Computed values

Ru2CoNiAl4 (I4/mmm), (100) surface, 6.2 Å film; HSE; calculated band gap: 0.00 eV
monoclinic CoNi2Sn4(110) slab (No. 12), 7.6 Å film; HSE; calculated band gap: 0.00 eV
tetragonal ordered FeS0.5Te0.5 (No. 99); PBEsol+DMFT; calculated band gap: 0.00 eV
orthorhombic ordered In0.5Ga0.5As (No. 26); HSE; calculated band gap: 0.66 eV; vs lab value: In0.5Ga0.5As (alloy, F-43m): band gap 0.75 eV
orthorhombic ZnHfN2 (No. 43); HSE; calculated band gap: 3.30 eV
orthorhombic Zr3TaSi2 (No. 42); r²SCAN; calculated band gap: 0.00 eV
orthorhombic BaCoO3 (No. 63); HSE; calculated band gap: 2.31 eV
NbCoGe (Pnma); r2SCAN+rVV10; calculated band gap: 0.00 eV
tetragonal Sr2ZnO2I2 (No. 139); GGA-PBEsol; calculated band gap: 1.37 eV
trirutile WV2O6(001) slab, 12.9 Å film; r²SCAN; calculated band gap: 0.00 eV
Al5Se8 (F-43m); HISS; calculated band gap: 0.00 eV
tetragonal Sn3AsTe2(110) slab (No. 139), 9.1 Å film; LDA; calculated band gap: 0.00 eV
monoclinic K2Na2PdPtAs4 (No. 12); rev-vdW-DF2; calculated band gap: 0.46 eV
SnGe2ZnO4 (Pm); DD-RSH-CAM; calculated band gap: 2.08 eV
tetragonal Ta2Nb2Mn (No. 139); r²SCAN; calculated band gap: 0.00 eV
monoclinic Au2SiO3 (No. 9); HSE; calculated band gap: 2.27 eV
monoclinic At2Br (No. 5), sheet, 2 layers; LDA; calculated band gap: 0.68 eV
monoclinic ordered GaSc0.5Al1.5N2P (No. 8); HSE; calculated band gap: 0.81 eV
SrAlSiH, (11-20) film, about 8 Å thick, with Cl for the outermost H; HISS; calculated band gap: 1.23 eV
Ni3Si4 (C2/m), (001) surface, 13.5 Å film; HSE; calculated band gap: 0.00 eV
Ba2AuCuAs2 (P-6m2), (11-20) surface, 8.8 Å film; HSE; calculated band gap: 1.03 eV
monoclinic ordered Hf0.5Ti0.5ZrO (No. 6); HSE; calculated band gap: 0.00 eV
cubic Hf6Zr2N(111) slab (No. 225), 15.4 Å film; HSE; calculated band gap: 0.00 eV
rhombohedral ScInTe2(11-20) slab (No. 166), 10.4 Å film; GGA-PBEsol; calculated band gap: 0.00 eV
cubic AcOH(110) slab (No. 216), 6.2 Å film; HSE; calculated band gap: 3.86 eV
BiSb3Te6 (Pm), sheet, 2 layers; rev-vdW-DF2; calculated band gap: 0.41 eV; vs lab value: bulk BiSb3Te6 (alloy, R-3m): band gap 0.17 eV (FTIR absorption edge)
tetragonal MgAc2O4(100) slab (No. 139), 3.9 Å film; HSE; calculated band gap: 3.65 eV
PtSeTe (P21/m), (010) surface, 3.9 Å film; GGA-PBEsol; calculated band gap: 0.00 eV
tetragonal Ga2SiTe (No. 122); GLLB-SC; calculated band gap: 1.43 eV
tetragonal Hf5Fe4Cu(110) slab (No. 123), 8.7 Å film; HISS; calculated band gap: 0.00 eV
tetragonal LaPd4Sn2(001) slab (No. 136), 8.5 Å film; r²SCAN; calculated band gap: 0.00 eV
trigonal ordered Hf0.75Ti0.25ZrO (No. 156); PBEsol+U; calculated band gap: 0.00 eV